Computed values

barium tantalum oxide (Ba$_2$TaO$_4$) (I4/mmm), -1.6% uniaxial strain along [001]
functional: MACE-MPA-0 (machine-learned potential)
volume: 16.7 Å³/atom

α-cristobalite germania, +1% uniaxial strain along [100]
functional: PBEsol
volume: 15.0 Å³/atom
lab value: unstrained GeO2 (P42/mnm): volume = 9.26 Å³/atom (diffraction)

NiAuSn8 (C222)
functional: PET-OMat-S (machine-learned potential)
volume: 25.0 Å³/atom

intermetallic BaCa$_2$Zn$_2$Ga$_2$ (R$\bar{3}$m)
functional: PBEsol
volume: 26.0 Å³/atom

intermetallic Sc$_3$Au$_4$ (I4/mmm)
functional: PBEsol
volume: 18.8 Å³/atom

ordered Ta$_{0.25}$Nb$_{0.75}$P (P2$_1$/m), at 3 GPa
functional: r2SCAN
volume: 16.2 Å³/atom

NaBe4As3 (R-3m)
functional: PBEsol
volume: 15.8 Å³/atom

strontium indate (Ama2)
functional: SevenNet-l3i5+D3(BJ) (machine-learned potential)
volume: 17.7 Å³/atom
lab value: SrIn2O4 (Pnma): volume = 13.10 Å³/atom (diffraction)